Computed values

Ni2LaGe2 (space group Fmmm, no. 69) by revPBE (remark: doubtful) => electronic density of states near the Fermi level (within about 0.4 eV) 0.743 states/eV per atom
white tin (Sn), (110) surface, 12.6 Å thick by MACE-MPA-0 (machine-learned potential) => surface formation energy 0.47 J/m² [observed: Sn (I41/amd): mean surface energy = 0.68 J/m² (solid at melting point)]
Ba2PCl (space group R-3m, no. 166), (11-20) surface, 9.1 Å thick by HSE06@PBE => calculated smallest direct gap 1.870 eV
SiC (space group C2/m), (100) surface, 10.0 Å film by DFT-LDA => conduction band minimum below the vacuum level 3.72 eV [observed: SiC (4H, P63mc): electron affinity = 3.7 eV]
In2Ga4Al6As3P9 (space group P1) by PET-OMAD-S (machine-learned potential) => B0 74 GPa
Ge2Sb2Te5 (space group Cm), (010) surface, 12.2 Å film by HSE => conduction band minimum below the vacuum level 4.06 eV
EuGe2-type CaSi2 by GGA-PBEsol => a 3.875 Å, lattice parameter c 4.793 Å, ρ 2.564 g cm⁻³, average nearest-neighbor distance 2.586 Å, shortest interatomic distance 2.382 Å [observed: a = 3.85, c = 5.2 Å (diffraction); CaSi2 (C12, R-3m): density = 2.5 g/cm³]
KNaTaNbO6 (space group F-43m) by SevenNet-l3i5+D3(BJ) (machine-learned potential) => volume per atom 12.8 Å³ per atom
MoTiN2 (space group P-3m1, no. 164), (10-10) surface, 9.8 Å thick by GGA-PBEsol => vacuum work function 4.26 eV
CdMgTe2 (space group P3m1, no. 156) by GGA-PBEsol => volume per atom 33.6 Å³ per atom
Mg2HgSeTe2 (space group Imm2, no. 44), (100) surface, 9.0 Å thick by GGA-PBEsol => calculated energy band gap 1.49 eV
SnInCo3S2 (space group R-3m, no. 166), Sb-on-Sn substitution (SbSn), 1 of 4 replaced by GGA-PBEsol => a 5.218 Å, lattice parameter c 13.35 Å, average bond length at the dopant site (6 nearest neighbors) 2.595 Å, per-atom volume change ΔV/V0 -0.226 %
Al3PAs2 (space group I-4m2), (100) surface, 7.9 Å film by DFT-LDA => ionization potential 5.63 eV
CoSi2, (110) surface slab, ca. 9 Å thick, outermost silicon exchanged for molybdenum by vdW-DF-C09 => electronic density of states near the Fermi level (within about 0.2 eV) 0.945 states/eV per atom, spin polarization ratio near the Fermi energy -6.39 %, largest local spin magnetic moment μ_spin 0.137 μB
SnGeSe2 (space group Pmc21, no. 26), two-dimensional crystal, layer number N = 1 by DFT-LDA (remark: doubtful) => conduction band minimum below the vacuum level 3.82 eV
VFeB2 (space group Amm2), (010) surface, 7.5 Å film by GGA-PBE => electronic density of states near the Fermi level (within about 0.2 eV) 0.663 states/eV per atom, spin polarization ratio near the Fermi energy 3.89 %, largest local spin magnetic moment μ_spin 1.699 μB